{"compound": "orthorhombic CsCdZn₃As₃", "space_group": "Pmm2", "method": "PET-MAD-S 1.6 (machine-learned potential)", "lowest Γ-point phonon frequency excluding acoustic modes (imaginary reported as negative) [cm-1]": -40.72}
{"compound": "Sc6Bi2SbSe3", "space_group": "C2/m", "method": "HSE03", "calculated band-gap energy [eV]": 0.00}
{"compound": "rhombohedral COS", "space_group": "R3m", "system": "at 2 GPa", "method": "r2SCAN+D3(BJ)", "remark": "without LO-TO splitting", "top zone-centre optical mode [cm-1]": 2050, "measured": "COS (R3m): highest zone-centre phonon 2004 cm⁻¹ (film, 65 K, infrared transmission at normal incidence)"}
{"compound": "orthorhombic NdNiAl₂", "space_group": "Cmcm", "method": "PBEsol+DMFT", "largest local d moment surviving at long times in the paramagnet [Bohr magnetons]": 0.027, "highest instantaneous on-site magnetic moment of the d electrons [Bohr magnetons]": 0.980, "mass enhancement m*/m": 1.038}
{"compound": "33R-SiC", "system": "at 8 GPa", "method": "MEAM (force field)", "mean atomic volume [A^3/atom]": 10.0, "measured": "SiC (P3m1) at ambient pressure: volume 10.35 Å³/atom (diffraction)"}
{"compound": "Cd2ZnSb2", "space_group": "P3m1", "method": "GGA-PBEsol", "mean atomic volume [A^3/atom]": 24.9}
{"compound": "alpha-AgSbS₂", "space_group": "C2/c", "system": "-2.4% biaxial strain in the (100) plane", "method": "GGA-PBEsol", "E_strain [meV/atom]": 3.931, "avg. in-plane stress (+ = tension) [GPa]": -1.094}
{"compound": "NiAuAgIn2", "space_group": "P3m1", "system": "-2% uniaxial strain along [11-20]", "method": "r²SCAN", "lattice parameter a [angstrom]": 4.495, "unit cell dimension c [angstrom]": 5.537, "crystallographic density Dx [g/cm3]": 10.36, "avg. NN distance rNN [angstrom]": 2.684, "distance from nickel to the closest atom in its first coordination shell [angstrom]": 2.609, "maximum distance from Ni to its first-shell neighbors [angstrom]": 3.210}
{"compound": "tetragonal LiLa₂AuO₂S₂", "space_group": "P4̄m2", "method": "HSE06", "calculated smallest direct gap [eV]": 2.439, "hole effective mass (harmonic mean over directions) [m0]": 0.664}
{"compound": "trigonal AlBNAs", "space_group": "P3m1", "system": "on the lattice of AlBNP", "method": "r2SCAN+rVV10", "avg. NN distance rNN [angstrom]": 1.816, "mean distance between the As site and its first-shell neighbors [angstrom]": 2.004}
{"compound": "orthorhombic RbKNb₂O₆", "space_group": "Amm2", "method": "r²SCAN", "mean atomic volume [A^3/atom]": 13.4}
{"compound": "tetragonal MgSnSe₂", "space_group": "P4/nmm", "method": "GGA-PBEsol", "remark": "doubtful", "extinction coefficient at 589 nm": 2.771}
{"compound": "orthorhombic CaMn₂O₅", "space_group": "Pmmn", "method": "r²SCAN", "remark": "not the ground state", "net magnetization [μB per atom]": 0.75}
{"compound": "Ba2ZnF6", "space_group": "I4/mmm", "system": "-3% biaxial strain in the (110) plane, other dimensions held", "method": "HSE06", "calculated smallest direct gap [eV]": 8.141, "E_strain [meV/atom]": 13.98, "avg. in-plane stress (+ = tension) [GPa]": -4.673}
{"compound": "trigonal Cd₂TeCl₂", "space_group": "P3̄m1", "method": "r2SCAN+rVV10", "mean atomic volume [A^3/atom]": 26.2}
{"compound": "tetragonal LiAg₂TaSe₄", "space_group": "P4̄2m", "method": "PET-OMat-S (machine-learned potential)", "bulk modulus B [GPa]": 17}